formula	space group	theory	volume [Å³ per atom]	lab value
TiNb$_4$Mo$_3$	Pmmm	revTPSS	16.6	-
orthorhombic Mn$_3$V$_2$O$_8$	-	r2SCAN+U+rVV10	11.8	volume = 11.99 Å³/atom (diffraction)
orthorhombic LaLuO$_3$	-	r2SCAN	14.7	-
Bi$_{16}$Ti$_{15}$WO$_{56}$	P$\bar{1}$	r2SCAN	12.9	-
V$_5$Mn$_4$Os	P4/mmm	r2SCAN	13.3	-
As$_4$Te$_3$Se$_3$	Cm	r2SCAN+rVV10	26.0	-
MgInGaO$_4$	Imma	HSE06	11.3	-
IrSi$_{64}$	R$\bar{3}$m	r2SCAN	20.0	-